Simulation summary

AgAl3As2Se2 [P-4m2, no. 115] by HSE06 => computed VBM–CBM gap 2.12 eV
Co(SCN)2 [C2/m, no. 12] by HSE06 => computed VBM–CBM gap 1.90 eV [experiment: band gap = 3.2 eV (powder, diffuse reflectance)]
monoclinic Lu2O3 [C2/m] by r²SCAN => computed VBM–CBM gap 4.50 eV [experiment: Lu2O3 (cubic, Ia-3): band gap = 5.8 eV]
Sn2P2S6 [R-3, no. 148], ISPIN = 1 by HSE06+D3 => computed VBM–CBM gap 2.02 eV
ErPdGa2 [Cmcm, no. 63] by r²SCAN (remark: 4f levels left out) => computed VBM–CBM gap 0.00 eV
CdZn2Te3 [Cc, no. 9] by an optimally tuned hybrid with spin-orbit coupling => computed VBM–CBM gap 2.14 eV
ZnAl2GeN4 [I-42m, no. 121] by G0W0 with spin-orbit coupling => computed VBM–CBM gap 4.59 eV
Ag24(NO4)(PO4)7 [I23, no. 197] by r2SCANh => computed VBM–CBM gap 1.43 eV
ordered Sr0.25Ca0.75O [I4/mmm, no. 139] by HSE06 => computed VBM–CBM gap 5.08 eV
stannite Ag2CdGeSe4 [I-42m, no. 121] by HSE06 => computed VBM–CBM gap 0.85 eV
Pb4SnTeS4 [R3m] by HSE06+D3 => computed VBM–CBM gap 0.45 eV
Au3F8 [P21/c] by HSE06 => computed VBM–CBM gap 2.70 eV
AgCdVO4 [Pnma, no. 62] by r²SCAN => computed VBM–CBM gap 2.38 eV
PbC2O4 [C2/c, no. 15] by HSE06 => computed VBM–CBM gap 4.30 eV
SrZn2As2 [Pnma, no. 62] by r²SCAN => computed VBM–CBM gap 0.86 eV
Ga2TeS2 [I41md, no. 109] by HSE06 => computed VBM–CBM gap 3.01 eV
ordered Cd0.25Zn1.75Ta2O7 [C2, no. 5], ISPIN = 1 by r2SCANh => computed VBM–CBM gap 5.22 eV
Rb2Ti6O13 [C2/m] by HSE06 => computed VBM–CBM gap 4.36 eV
Ga14AlTiO24 [P1, no. 1] by HSE06 => computed VBM–CBM gap 1.51 eV
CaMn2F6 [P42/mnm, no. 136] by r²SCAN => computed VBM–CBM gap 3.38 eV
MgNi4O8 [R3m, no. 160] by r2SCAN+U => computed VBM–CBM gap 0.31 eV
monoclinic Y2MoO6 by DD-r2SCANH with spin-orbit coupling => computed VBM–CBM gap 4.20 eV
CsPrO2 [P63/mmc, no. 194] by HSE06 (remark: 4f levels left out) => computed VBM–CBM gap 4.25 eV
Ag4SiO4 [P42/n, no. 86] by an optimally tuned hybrid with spin-orbit coupling => computed VBM–CBM gap 2.53 eV